DFT results

MgP2 (space group Pna21) by HSE06 hybrid DFT → theoretical energy gap 2.0 eV
ZrWO4 (space group I41/amd) by r²SCAN+U, with HSE06's ε∞ → highest zone-centre phonon wavenumber with the longitudinal-optical (LO) correction 688 cm⁻¹, maximum principal refractive index n$_{max}$ 2.34
BaMg2(PO4)2 (space group R-3) by r2SCAN meta-GGA → lattice contribution to the thermal conductivity along a at 300 K (Boltzmann transport, r2SCAN functional) 5.86 W/(m·K), b-axis κ$_{l}$ at T = 300 K obtained by solving the BTE with the r²SCAN functional 5.86 W/(m·K), c-axis lattice thermal conductivity at 300 K from the Boltzmann transport equation with r2SCAN 2.23 W/(m·K), mean free path above which phonons carry half of the heat at 300 K (Boltzmann transport, r²SCAN) 10.1 nm, average LTC at 300 K excluding isotope scattering, from r2SCAN Boltzmann transport calculations 4.70 W/(m·K), four-phonon contribution to the total scattering rate of heat-carrying phonons at 300 K (BTE, r2SCAN) 8.5 %
Cu2 In2 S1 Se3 (space group C2) by HSE06 hybrid DFT → theoretical min. direct gap 0.88 eV [experiment: CuInSe1.5S0.5 (alloy, I-42d): band gap = 1.1 eV (film, 295 K, optical transmission)]
enargite-type Cu$_{3}$PSe$_{4}$ by r²SCAN+rVV10 → density ρ 5.55 g/cm^3, ΔE vs. competing phases -20 meV atom⁻¹, energy of cohesion 3.54 eV/atom
α-MgSO$_{4}$ by r2SCAN meta-GGA → LTC in the direction of easiest heat flow at 300 K from the phonon Boltzmann equation at the r2SCAN level 12.66 W/(m·K)
Ba1 Hg1 S2 (space group Pmc2$_{1}$) by HSE06 hybrid DFT → theoretical energy gap 2.0 eV
Cd1 Cu2 Si1 Te4 (space group Pmn2$_{1}$) by r²SCAN+rVV10 → modulus of rigidity (G) 24 GPa, modulus of elasticity 62 GPa